Computed values

At the MACE-MPA-0 (machine-learned potential) level, TiS [P63/mmc] shows a volume of 15 Å^3/atom. As measured, it has a volume of 15.18 Å³/atom (diffraction).
At the r²SCAN level, C2PdRb2 [P-3m1] shows a volume of 27 Å^3/atom. Experimentally, it has a volume of 26.30 Å³/atom (diffraction).
At the DFT-LDA level, Al3As2GaSb2 [P3m1] shows a volume of 25 Å^3/atom.
According to RPBE, ordered AlSb0.5As0.5 [P-4m2] has a volume of 27 Å^3/atom.
According to CHGNet 0.3.0 (machine-learned potential), TiNbO4 [Cmmm] has a volume of 11 Å^3/atom.
According to PET-MAD-S 1.6 (machine-learned potential), AgBr3Cl3InRb2 [Fmm2] has a volume of 31 Å^3/atom.
At the GGA-PBE level, D022 Al3Zr [I4/mmm] shows a volume of 18 Å^3/atom.
At the GGA-PBEsol level, Ag2PdSn [P21/m] shows a volume of 17 Å^3/atom.